1. Nb2Mo2Se7Te [P3m1]: PBE+D3(BJ) lowest zone-center optical phonon frequency (negative if imaginary) 16.44 cm⁻¹
2. ordered In0.125Al0.875N [P4/mmm], +1% (001) biaxial strain: GGA-PBEsol volume 9.1 Å³/atom
3. η-Hf3N2 [R-3m], +1% [0001] uniaxial strain: MACE-MPA-0 (machine-learned potential) total energy per atom referenced to zero strain 1.253 meV/atom, uniaxial stress σ (positive in tension) 2.843 GPa
4. rock-salt ErAs: MACE-MPA-0 (machine-learned potential) volume 24.0 Å³/atom [observed: volume = 23.54 Å³/atom (diffraction)]
5. lead calcium hafnium oxide (PbCaHf2O6) [P4/mmm]: r²SCAN volume 13.9 Å³/atom
6. PbSrTa2O6 [P4/mmm], on the lattice of BaSrTa2O6: GGA-PBEsol DOS near EF (about ±0.2 eV) 0.372 states/eV per atom
7. tantalum niobium oxide (TaNbO5) [Pmc2_1]: MACE-MPA-0+D3(BJ) (machine-learned potential) (remark: doubtful: it relaxed to a cell whose proportions differ from the given one's by over 8%) volume 16.5 Å³/atom
8. In2TeS [Fmmm], +2% biaxial strain in the (010) plane: r²SCAN total energy per atom referenced to zero strain 4.251 meV/atom, average in-plane stress (σxx + σyy)/2 (tensile > 0) 1.132 GPa